First-principles data

Q: What does r2SCAN+SOC give for HfZrLiZn (P4mm)?
A: The DOS within ~0.2 eV of EF is 0.983 states/eV per atom and the average vF is 2.348 10⁵ m/s.

Task: estimate the r²SCAN result for Al₃CuAgLa (P-6m2).
Answer: DOS within ~0.2 eV of EF 0.281 states/eV per atom, directionally averaged bare plasma frequency 4.396 eV, basal-plane Drude plasma energy ħω_p 4.516 eV, c-axis Drude plasma frequency 4.146 eV, direction-averaged ρλ 18.19 10⁻¹⁶ Ω m² and ab-plane ρ × λ 16.82 10⁻¹⁶ Ω m²

Task: estimate the GGA-PBEsol result for Ir5Al4Ge (P4/mmm) (-2% uniaxial strain along [110]).
Answer: DOS within ~0.2 eV of EF 0.298 states/eV per atom and applied uniaxial stress (σ > 0 for tension) -3.447 GPa

Q: What does HISS give for Ir₃Co₂Ti₃ (P-62m)?
A: The DOS within ~0.2 eV of EF is 0.574 states/eV per atom.

Task: estimate the r²SCAN result for LiTiTe2 (P-3m1).
Answer: DOS within ~0.2 eV of EF 0.477 states/eV per atom, average vF 1.542 10⁵ m/s, spin polarization near the Fermi level 97.92 % and max. atomic spin moment ms 0.996 μB

Q: What does optB88-vdW give for AgSnF6 (P-1)?
A: The DOS within ~0.2 eV of EF is 0.600 states/eV per atom.

Task: estimate the r²SCAN result for TiNiSb (F-43m).
Answer: DOS within ~0.2 eV of EF 0.999 states/eV per atom, average vF 2.666 10⁵ m/s, directionally averaged bare plasma frequency 3.631 eV and direction-averaged ρλ 11.43 10⁻¹⁶ Ω m²

Task: estimate the rSCAN result for AlFe₂La (R-3m).
Answer: DOS within ~0.2 eV of EF 0.691 states/eV per atom, average vF 3.245 10⁵ m/s, spin polarization near the Fermi level -19.22 % and max. atomic spin moment ms 2.390 μB

Q: What does vdW-DF-C09 give for CoIr5 (P4/mmm)?
A: The DOS within ~0.2 eV of EF is 1.066 states/eV per atom, the spin polarization near the Fermi level is -8.34 % and the max. atomic spin moment ms is 1.250 μB.

Q: What does GGA-PBEsol give for CoRuSc₂ (Fm-3m) (remark: doubtful: the average over energy may be far from the value at the Fermi level itself, and can even change the other way)?
A: The DOS within ~0.2 eV of EF is 0.606 states/eV per atom.

Q: What does HSE06+D3(BJ) give for 1T-vanadium(IV) selenide (+1.6% biaxial strain in the (0001) plane)?
A: The DOS within ~0.2 eV of EF is 0.221 states/eV per atom, the spin polarization near the Fermi level is 87.39 %, the max. atomic spin moment ms is 1.308 μB, the E(ε) − E(0) is 4.300 meV per atom and the mean in-plane stress (negative in compression) is 2.092 GPa.

Task: estimate the GGA-PBEsol result for AlFe₂Zr₂ (Immm) (+1.5% uniaxial strain along [100]).
Answer: DOS within ~0.2 eV of EF 0.752 states/eV per atom, E(ε) − E(0) 1.358 meV per atom and applied uniaxial stress (σ > 0 for tension) 1.826 GPa

Task: estimate the GGA-PBEsol result for ScCa₂S₃ (P-3m1).
Answer: DOS within ~0.2 eV of EF 0.280 states/eV per atom, Hill shear modulus 51.54 GPa, Young's modulus (Voigt–Reuss–Hill average) 125.9 GPa, elastic stiffness c11 139.1 GPa, elastic stiffness c12 36.47 GPa and elastic stiffness c13 48.75 GPa

Q: What does HISS give for Ti₃S₂Se₂Te₂ (P3m1)?
A: The DOS within ~0.2 eV of EF is 0.208 states/eV per atom.

Q: What does LDA give for Ni3InSn2 (P6/mmm) (+1.5% biaxial strain in the (0001) plane)?
A: The DOS within ~0.2 eV of EF is 0.371 states/eV per atom.

Q: What does LDA give for CoAuSn2 (P-3m1)?
A: The DOS within ~0.2 eV of EF is 0.538 states/eV per atom and the average vF is 6.323 10⁵ m/s.

Task: estimate the LDA result for WPt2Ni2 (C2/m).
Answer: DOS within ~0.2 eV of EF 0.776 states/eV per atom

Q: What does GGA-PBEsol give for Ga₂Ti₄VTa (I4/mmm) (-1% biaxial strain in the (001) plane)?
A: The DOS within ~0.2 eV of EF is 1.210 states/eV per atom, the spin polarization near the Fermi level is -5.16 %, the max. atomic spin moment ms is 0.788 μB, the E(ε) − E(0) is 0.609 meV per atom and the mean in-plane stress (negative in compression) is -0.735 GPa.

Task: estimate the r²SCAN result for TiZrIn₂ (P4mm).
Answer: DOS within ~0.2 eV of EF 0.828 states/eV per atom, average vF 3.183 10⁵ m/s, directionally averaged bare plasma frequency 3.908 eV, basal-plane Drude plasma energy ħω_p 4.099 eV, c-axis Drude plasma frequency 3.494 eV and direction-averaged ρλ 13.71 10⁻¹⁶ Ω m²

Q: What does GGA-PBEsol give for molybdenum(VI) sulfide (MoS₃) (Imma) (+2% biaxial strain in the (001) plane, other dimensions held)?
A: The DOS within ~0.2 eV of EF is 0.663 states/eV per atom, the E(ε) − E(0) is 11.76 meV per atom and the mean in-plane stress (negative in compression) is 4.915 GPa.

Task: estimate the GGA-PBEsol result for ZnPdCa₂P₂ (P-6m2).
Answer: DOS within ~0.2 eV of EF 0.442 states/eV per atom, Hill shear modulus 31.72 GPa, Young's modulus (Voigt–Reuss–Hill average) 82.29 GPa, elastic stiffness c11 142.3 GPa, elastic stiffness c12 71.39 GPa and elastic stiffness c13 42.16 GPa

Task: estimate the HISS+SOC result for TiRuAl4 (Cmmm).
Answer: DOS within ~0.2 eV of EF 0.201 states/eV per atom

Task: estimate the optB88-vdW result for Ru₂MoMg (P4/mmm).
Answer: DOS within ~0.2 eV of EF 0.545 states/eV per atom and average vF 3.719 10⁵ m/s

Q: What does LDA give for SnCeMg (I4/mmm) (+2% biaxial strain in the (100) plane)?
A: The DOS within ~0.2 eV of EF is 3.459 states/eV per atom, the spin polarization near the Fermi level is 77.13 % and the max. atomic spin moment ms is 0.737 μB.
Experiment gives unstrained SnCeMg (Pnma) an ordered moment of 1.45 μB (for Ce, 2 K, neutron powder diffraction).